{"formula": "MnFe", "sg": "Pm-3m", "xc": "DFT (PBE)", "density of states within about 0.2 eV of the Fermi energy [states/eV per atom]": 1.163, "⟨vF⟩ [10⁵ m/s]": 3.098, "DOS spin polarization near EF [%]": 49.31, "maximum local spin moment [μ_B]": 1.661}
{"formula": "Ruddlesden-Popper Sr2MoO4", "xc": "DFT (PBE)", "density of states within about 0.2 eV of the Fermi energy [states/eV per atom]": 0.366}
{"formula": "Zn2VGe2", "sg": "Imm2", "xc": "RPBE", "density of states within about 0.2 eV of the Fermi energy [states/eV per atom]": 0.278, "DOS spin polarization near EF [%]": -8.47, "maximum local spin moment [μ_B]": 2.633}
{"formula": "YInN2", "sg": "P4/mmm, #123", "case": "+2% strain along [110], no Poisson relaxation", "xc": "PW91", "remark": "doubtful", "density of states within about 0.2 eV of the Fermi energy [states/eV per atom]": 0.039}
{"formula": "Re2SeTe3", "sg": "P3m1, #156", "xc": "rev-vdW-DF2", "density of states within about 0.2 eV of the Fermi energy [states/eV per atom]": 0.939, "DOS spin polarization near EF [%]": 11.90, "maximum local spin moment [μ_B]": 0.520}
{"formula": "W2O3S3", "sg": "Cmm2, #35", "xc": "rev-vdW-DF2", "remark": "doubtful", "density of states within about 0.2 eV of the Fermi energy [states/eV per atom]": 0.044}
{"formula": "BaSrRu2O6", "sg": "Amm2, #38", "xc": "revTPSS", "density of states within about 0.2 eV of the Fermi energy [states/eV per atom]": 0.599}
{"formula": "Cu3Al5", "sg": "Pm, #6", "case": "(001)-plane biaxial strain: -3.6%, cell clamped out of plane", "xc": "DFT-LDA", "density of states within about 0.2 eV of the Fermi energy [states/eV per atom]": 0.276}
{"formula": "Sc4GeAlC2", "sg": "P-6m2, #187", "case": "uniaxial strain ∥ [0001]: -3%", "xc": "DFT (PBE)", "density of states within about 0.2 eV of the Fermi energy [states/eV per atom]": 0.444, "elastic strain energy [meV atom⁻¹]": 10.00, "longitudinal stress in uniaxial tension (+) or compression (−) [GPa]": -5.905}
{"formula": "ZrCuSiAs", "sg": "P4/nmm", "case": "+1% biaxial strain in the (001) plane", "xc": "DFT (PBEsol)", "density of states within about 0.2 eV of the Fermi energy [states/eV per atom]": 0.174, "elastic strain energy [meV atom⁻¹]": 2.421, "average in-plane normal stress (+ tensile, − compressive) [GPa]": 2.499}
{"formula": "La2AuZn", "sg": "P4/mmm, #123", "xc": "SCAN", "density of states within about 0.2 eV of the Fermi energy [states/eV per atom]": 0.721, "⟨vF⟩ [10⁵ m/s]": 4.052}
{"formula": "NbZrTaSe6", "sg": "P3m1, #156", "xc": "BLYP", "density of states within about 0.2 eV of the Fermi energy [states/eV per atom]": 0.394}
{"formula": "rock-salt hafnium monocarbide", "sg": "Fm-3m, #225", "case": "(001)-plane biaxial strain: +1%, cell clamped out of plane", "xc": "DFT (PBE)", "density of states within about 0.2 eV of the Fermi energy [states/eV per atom]": 0.137, "elastic strain energy [meV atom⁻¹]": 4.610, "average in-plane normal stress (+ tensile, − compressive) [GPa]": 5.739}
{"formula": "Ba3Ca3AlBiO2", "sg": "P-4m2, #115", "xc": "revPBE+D3(BJ)", "remark": "doubtful", "density of states within about 0.2 eV of the Fermi energy [states/eV per atom]": 0.190}
{"formula": "NbWS3Se", "sg": "P3m1, #156", "xc": "optB88-vdW", "density of states within about 0.2 eV of the Fermi energy [states/eV per atom]": 0.462}
{"formula": "SnSTe", "sg": "P-3m1", "xc": "LAK", "density of states within about 0.2 eV of the Fermi energy [states/eV per atom]": 0.363}
{"formula": "VSnS2Se2", "sg": "P3m1", "case": "+1.6% biaxial strain in the (0001) plane", "xc": "r²SCAN+rVV10", "density of states within about 0.2 eV of the Fermi energy [states/eV per atom]": 0.388, "DOS spin polarization near EF [%]": 78.07, "maximum local spin moment [μ_B]": 1.452}
{"formula": "antifluorite silver(I) telluride", "xc": "DFT-LDA", "remark": "doubtful", "density of states within about 0.2 eV of the Fermi energy [states/eV per atom]": 0.064}
{"formula": "AuTlO2", "sg": "R-3m", "xc": "revPBE+D3(BJ)", "density of states within about 0.2 eV of the Fermi energy [states/eV per atom]": 0.309, "⟨vF⟩ [10⁵ m/s]": 3.283}
{"formula": "W", "sg": "Im-3m", "xc": "DFT (r2SCAN)", "density of states within about 0.2 eV of the Fermi energy [states/eV per atom]": 0.396, "⟨vF⟩ [10⁵ m/s]": 8.706}
{"formula": "tin(II) telluride (SnTe)", "sg": "Fm-3m, #225", "case": "at the lattice parameters of GeTe", "xc": "DFT (PBE)", "remark": "doubtful", "density of states within about 0.2 eV of the Fermi energy [states/eV per atom]": 0.129}
{"formula": "Zr2Ta2WRe", "sg": "C2/m, #12", "xc": "DFT (r2SCAN)", "density of states within about 0.2 eV of the Fermi energy [states/eV per atom]": 0.575}
{"formula": "C15 NaPt2", "xc": "DFT (PBEsol)", "remark": "doubtful", "density of states within about 0.2 eV of the Fermi energy [states/eV per atom]": 0.421}
{"formula": "alpha-Sn", "sg": "Fd-3m", "experimental value": "C11 69 GPa (gray tin, 300 K), C12 29 GPa (diamond), C44 36.2 GPa (inelastic neutron scattering); Sn (I41/amd): shear modulus 18 GPa (cast), Young's modulus 54.3 GPa (polycrystal, 291 K, cast, static or longitudinal vibrations)", "xc": "DFT (r2SCAN)", "density of states within about 0.2 eV of the Fermi energy [states/eV per atom]": 0.029, "shear modulus (VRH average) [GPa]": 25.31, "aggregate Young's modulus Y (VRH) [GPa]": 63.61, "C11 [GPa]": 67.45, "C12 [GPa]": 31.58, "C44 [GPa]": 31.88}